Computed values

Task: estimate the HSE06 result for ordered GaP$_{0.5}$As$_{0.5}$ (P3m1) (-1% biaxial strain in the (0001) plane).
Answer: theoretical energy band gap 1.76 eV
Experiment gives unstrained GaP0.5As0.5 (alloy, F-43m) a band gap of 2.0 eV (300 K).

Q: What does AFQMC give for lead sulphide (P4/nmm)?
A: The E$_{coh}$ is 3.636 eV/atom.
As measured, PbS (Fm-3m) has a cohesive energy of 570 kJ/mol (heats of formation).

Task: estimate the PBEsol+U result for ScWO$_{4}$ (Cmmm) (on the lattice of DyWO4) (remark: doubtful: the cells may be in different spin or electronic states, so their differences needn't come from the stated change).
Answer: DOS near E$_{F}$ (about ±0.2 eV) 0.643 states/eV per atom

Q: What does WC give for PbGe$_{4}$SSe$_{4}$ (R3m)?
A: The theoretical energy band gap is 0.28 eV.

Q: What does PBEsol on HSE06 bands + spin-orbit coupling give for YSc$_{2}$InN$_{4}$ (R3m)?
A: The orientation-averaged electron mobility at 300 K is 235.3 cm²/(V s), the μ$_{n}$ (⊥ c, T = 300 K) is 253.9 cm²/(V s), the c-axis electron mobility at 300 K is 198.1 cm²/(V s), the μ$_{p}$ at 300 K (isotropic average) is 144.4 cm²/(V s), the hole mobility perpendicular to the c axis at 300 K is 122.8 cm²/(V s) and the hole mobility parallel to c at T = 300 K is 187.4 cm²/(V s).

Q: What does r2SCAN give for MoZr$_{3}$Nb$_{2}$N$_{6}$ (P$\bar{6}$m2)?
A: The V/N is 11.2 Å³/atom.

Task: estimate the r2SCAN result for Ti$_{2}$IrCu$_{5}$ (C222).
Answer: mass per unit volume 9.679 g cm⁻³, average nearest-neighbor distance 2.579 Å, lattice parameter a 5.256 Å, unit cell dimension b 7.434 Å, c 5.319 Å and average nearest-neighbor distance at the 12-coordinate Cu site 2.639 Å

Q: What does PBEsol give for TiMoNi$_{2}$Zn$_{2}$ (P$\bar{3}$m1)?
A: The DOS near E$_{F}$ (about ±0.2 eV) is 0.427 states/eV per atom, the modulus of rigidity (Hill average) is 87.40 GPa, the aggregate Young's modulus Y (VRH) is 226.4 GPa, the C$_{11}$ is 332.8 GPa, the C$_{12}$ is 126.2 GPa and the C$_{13}$ is 94.21 GPa.

Task: estimate the HSE06 result for Cs2InScS4 (P-3m1) (on the lattice of Rb2InScS4).
Answer: theoretical minimum direct band gap 3.164 eV

Task: estimate the r2SCAN result for AuAlS2 (P63/mmc).
Answer: V/N 19.4 Å³/atom

Task: estimate the OFR2 result for ScV$_{3}$O$_{6}$ (R3).
Answer: DOS near E$_{F}$ (about ±0.4 eV) 0.508 states/eV per atom, spin polarisation in the vicinity of the Fermi level 98.12 % and highest spin moment of any atom 1.877 μ_B

Task: estimate the PBEsol result for SiGe (Pmma) (+4.5% biaxial strain in the (010) plane, other dimensions held).
Answer: theoretical energy band gap 0.00 eV
When Si0.5Ge0.5 (alloy, amorphous) is measured, the optical gap is 1.45 eV (film, hydrogenated a-Si,Ge:H, about 50 at.% Ge, glow discharge, Tauc plot).

Task: estimate the HSE06+BSE result for rubidium bisulfide (Cmcm) (at 3 GPa, started as Ama2).
Answer: refractive index n at 589 nm with electron-hole interaction 1.997

Task: estimate the DD-r2SCANH result for Hf$_{2}$PtSe$_{6}$ (R$\bar{3}$).
Answer: theoretical minimum direct band gap 1.755 eV

Q: What does rVV10 give for PbBr$_{3}$ (C2/m) (+2.25% shear strain between [100] and [010])?
A: The theoretical energy band gap is 1.63 eV.

Task: estimate the PET-OMat-S (machine-learned potential) result for NbPd (P4/nmm).
Answer: V/N 16.9 Å³/atom

Task: estimate the r2SCAN result for Cu$_{2}$Al (Fm$\bar{3}$m).
Answer: mass per unit volume 5.728 g cm⁻³, average nearest-neighbor distance 2.439 Å, lattice parameter a 5.632 Å and average nearest-neighbor distance at the 4-coordinate Cu site 2.439 Å

Q: What does r2SCAN+SOC give for FeCoNi2 (P4/mmm) (+1% biaxial strain in the (001) plane)?
A: The DOS near E$_{F}$ (about ±0.2 eV) is 0.575 states/eV per atom, the highest spin moment of any atom is 3.020 μ_B and the highest atom-resolved orbital moment m$_{L}$ in absolute value is 0.070 μ_B.

Q: What does B3LYP give for Sc$_{2}$GaN$_{3}$ (Immm) (+2.4% biaxial strain in the (001) plane)?
A: The theoretical energy band gap is 2.38 eV.

Task: estimate the PBEsol result for ordered Ga$_{0.5}$Al$_{1.5}$NP (Pm) (+4.5% uniaxial strain along [001]).
Answer: E$_{strained}$ − E$_{unstrained}$ 14.94 meV/atom and σ (uniaxial, tension positive) 7.308 GPa

Task: estimate the GFN1-xTB (tight binding) result for SnSi$_{5}$C$_{6}$ (P3m1) (-0.8% biaxial strain in the (0001) plane).
Answer: V/N 11.4 Å³/atom

Task: estimate the PBEsol result for ordered HgGe$_{0.5}$Si$_{0.5}$As$_{2}$ (I$\bar{4}$) (+1% uniaxial strain along [001]).
Answer: V/N 24.5 Å³/atom

Q: What does PBEsol give for InGa$_{5}$Bi$_{6}$ (P3m1) (at 8 GPa) (remark: without LO-TO splitting)?
A: The highest Γ-point phonon frequency is 219 cm^-1.

Q: What does rev-vdW-DF2 give for Ga$_{4}$NAs$_{2}$Sb (I$\bar{4}$)?
A: The theoretical energy band gap is 0.00 eV.

Q: What does PET-OMAD-S (machine-learned potential) give for La₂LuSnN (P4/mmm)?
A: The ΔH$_{f}$ is -1.01 eV/atom.

Task: estimate the AM05 result for Al$_{8}$Ge (I4/mmm).
Answer: DOS near E$_{F}$ (about ±0.2 eV) 0.400 states/eV per atom

Task: estimate the HSE06 result for VCu$_{2}$Zn (P4/mmm) (remark: doubtful: it includes the strain energy of another functional's geometry).
Answer: ΔH$_{f}$ 0.06 eV/atom

Task: estimate the HSE06 result for ZrTaZn4 (F-43m) (remark: without LO-TO splitting).
Answer: highest Γ-point phonon frequency 300 cm^-1

Task: estimate the PBEsol+D3(BJ) result for HSbS2 (C2/m).
Answer: V/N 18.7 Å³/atom

Task: estimate the PBEsol result for K$_{2}$Mg$_{2}$PBi (P4mm) (remark: doubtful).
Answer: directionally averaged hole effective mass (harmonic mean) 0.488 mₑ

Task: estimate the r2SCAN result for Ga5P4Sb (I-4m2) (on the lattice of Ga5As4Sb).
Answer: min. optical phonon freq. at Γ (imag. as negative) 60.13 cm^-1

Q: What does PBEsol give for weberite-type La$_{3}$TaO$_{7}$ (-2% uniaxial strain along [010]) (remark: without LO-TO splitting)?
A: The highest Γ-point phonon frequency is 835 cm^-1.